## La2AlSbTe6 in Cm
LDA results
harmonic mean of the directional hole effective masses: 0.325 m0

## Na2HgTe in No. 225
PET-OMat-S (machine-learned potential) results
polycrystalline longitudinal sound velocity: 2.560 km/s
polycrystalline shear wave velocity: 1.446 km/s
Debye temperature from elastic constants: 157.3 K

## La2PdZnAs2O2 in P-4m2, +0.8% uniaxial strain along [100]
GGA-PBEsol results
remark: without LO-TO splitting
top zone-centre optical mode: 414 1/cm

## RbKCdO2 in No. 107
r²SCAN results
heat of formation: -1.22 eV atom⁻¹

## AlInNb2O8 in P2
r²SCAN+D3(BJ)-ATM results
remark: doubtful
effective mass of electrons: 1.70 m0

## B2Al3N3P2 in No. 160
HSE results
electronic density of states near the Fermi level (within about 0.2 eV): 0.080 states/eV per atom

## Ba2ZrSnO6 in No. 225, at 4.5 GPa
WC results
computed smallest valence-to-conduction band gap at the same k-point: 4.398 eV
measured: BaZr0.5Sn0.5O3 (alloy, Pm-3m) at ambient pressure: band gap 4.2 eV (UV-vis diffuse reflectance at room temperature)

## Sb3As in No. 166
HSE results
mean atomic volume: 29.4 Å^3/atom

## Ti4V2CN in No. 164
MS0 results
electronic density of states near the Fermi level (within about 0.2 eV): 1.029 states/eV per atom

## ordered PtSi0.25Ge0.75 in No. 160, on the lattice of Sn4SiGe3
v2-sregTM results
remark: doubtful: a control may not isolate what it is meant to, or may not be quite as described
electronic density of states near the Fermi level (within about 0.2 eV): 0.290 states/eV per atom

## YMgLa2 in No. 225
HSE results
computed band-gap energy: 0.00 eV

## MgHfIrZn in No. 216
HSE results
remark: without LO-TO splitting
top zone-centre optical mode: 281 1/cm

## VReSb4 in No. 8
PET-OMAD-S (machine-learned potential) results
mean atomic volume: 20.4 Å^3/atom

## La2Lu3ZrGa4 in No. 21
GGA-PBEsol results
mean atomic volume: 24.5 Å^3/atom

## Pd3Cd2 in No. 139
HSE results
softest optical mode frequency at q = 0 (negative if unstable): 91.35 1/cm

## ScNi in No. 221
GGA-PBEsol results
bulk modulus K: 119 GPa

## Sn2TiS3Se3 in P3m1
HSE06+D3(BJ) results
remark: without LO-TO splitting
top zone-centre optical mode: 360 1/cm

## ScRuRhGa in F-43m
r²SCAN results
density: 8.939 g/cc
mean NN distance: 2.679 angstrom
unit-cell edge length a: 6.186 angstrom
average distance from the Sc site to its 8 nearest neighbors: 2.679 angstrom

## Mg2Lu2Zr in No. 139
r²SCAN+SOC results
heat of formation: -0.05 eV atom⁻¹

## SrMgAg2Ga2 in No. 164
HSE results
heat of formation: -0.31 eV atom⁻¹

## Mo2CuAl in No. 139
HSE results
electronic density of states near the Fermi level (within about 0.2 eV): 0.396 states/eV per atom
mean Fermi speed: 6.810 10⁵ m/s

## CsNbCl6 in R-3
PET-MAD-S 1.6 (machine-learned potential) results
elastic tensor component C44: 5.36 GPa
Poisson's ratio from the Hill-averaged bulk and shear moduli: 0.259
polycrystalline longitudinal sound velocity: 2.567 km/s
polycrystalline shear wave velocity: 1.464 km/s
Debye temperature from elastic constants: 156.3 K

## BaSr2CaTe4 in No. 65
HSE results
density: 4.758 g/cc
mean NN distance: 3.297 angstrom
unit-cell edge length a: 9.483 angstrom
length of lattice vector b: 13.40 angstrom
lattice constant c: 4.739 angstrom
average bond length from Ba to its 6 closest atoms: 3.465 angstrom

## TaCuNi in No. 194
HSE results
remark: doubtful: the cell is unstable against strain in DFT
elastic tensor component C11: 250.8 GPa
elastic tensor component C12: 256.3 GPa
elastic tensor component C13: 126.1 GPa
elastic tensor component C33: 343.6 GPa
elastic tensor component C44: 59.29 GPa

## Ga6AlAsSb6 in No. 44, +0.5% uniaxial strain along [100]
r²SCAN results
remark: without LO-TO splitting
top zone-centre optical mode: 325 1/cm

## Hf8Rh2AgAu in No. 139
WC results
electronic density of states near the Fermi level (within about 0.4 eV): 0.630 states/eV per atom

## PbZnSe2 in No. 122
SCAN+rVV10 results
mean atomic volume: 26.2 Å^3/atom

## BaCdO2 in No. 152
MACE-MPA-0 (machine-learned potential) results
remark: without LO-TO splitting
top zone-centre optical mode: 497 1/cm

## RuAuZn2 in No. 225
GGA-PBEsol results
mean atomic volume: 14.0 Å^3/atom

## GaAl2P3 in P3m1
r²SCAN results
mean atomic volume: 20.4 Å^3/atom

## TiVGe in I4/mmm
PET-OMat-S (machine-learned potential) results
remark: without LO-TO splitting
top zone-centre optical mode: 314 1/cm

## Al6WO12 in No. 148
SevenNet-0 (machine-learned potential) results
bulk modulus K: 207 GPa